1. B2NP in R3m, (11-20) surface, 8.7 Å film: DFT (r2SCAN) mean NN distance 1.633 Å, slab thickness between the outermost nuclei 8.106 Å, minimum interatomic distance 1.482 Å
2. monoclinic ordered YSc0.5In1.5N3 in C2, C_N center (site 3 of 3), with 5.56% carbon: DFT (PBEsol) (remark: doubtful) net spin magnetization integrated over the cell 0.226 μB, maximum spin magnetic moment on a single atom 0.062 μB
3. monoclinic ordered PbSe0.2Te0.8 in C2/m, (1 0 0) facet, t_film = 19.8 Å: DFT (PBE) CBM depth below vacuum 4.02 eV
4. monoclinic CoNi4Si10 in C2/m: DFT (PBE) V/N 13.2 Å³/atom
5. tetragonal RuIrGeSi in P4mm, (1 1 0) facet, t_film = 10.3 Å: DFT (r2SCAN) density of states within about 0.2 eV of the Fermi energy 0.454 states/eV per atom
6. GaAlSb2 in Pm, In substituting for Ga (site 2 of 3), 1 in 6: r2SCAN+rVV10 (remark: doubtful: it includes the strain energy of another functional's geometry) substitution energy 0.09 eV
7. Sb4Se3Te3 in Pm: HSE06@PBE (remark: doubtful: the step to a band edge, which was taken from another method's bands, may not hold here) theoretical Eg^dir 0.242 eV
8. lonsdaleite silicon, (11-20) facet, film thickness: 9.5 Å, termination: H: hybrid DFT (HSE06) theoretical band-gap energy 1.98 eV [measured: bulk Si (4-layer polytype, P63/mmc): band gap 1.2 eV (optical transmission)]
9. Lu2AlGaB8 in Amm2: optB86b-vdW theoretical band-gap energy 0.00 eV
10. orthorhombic disilicon dinitride oxide (Si2N2O) in Cmc2_1, (0 1 0) facet, t_film = 11.1 Å: DFT (PBEsol) CBM depth below vacuum 3.64 eV
11. orthorhombic nickel monosilicide (NiSi) in Pmmn, (0 0 1) facet, t_film = 4.7 Å: DFT-LDA (remark: doubtful: it includes the strain energy of another functional's geometry) surface energy γ 2.00 J/m^2
12. orthorhombic WMo2Si6 in C222, Ga_Si center (next to 4 Mo, 5 Si and 1 W), site fraction 1/24: DFT (r2SCAN) substitution energy 0.10 eV
13. orthorhombic TiNbO4 in Cmmm, (1 0 0) facet, t_film = 13.2 Å: DFT (PBEsol) work function φ 4.80 eV
14. WMoO6 in Pm, sheet, 1 layer: rVV10 cleaving energy 0.45 J/m^2
15. hexagonal AgAl in P-6m2, (11-20) facet, t_film = 8.9 Å: DFT (PBE) work function φ 4.09 eV
16. monoclinic ordered InP0.6As0.4 in Cm: PET-MAD-S 1.6 (machine-learned potential) lowest ω_opt(Γ) (< 0 if imaginary) 52.46 cm⁻¹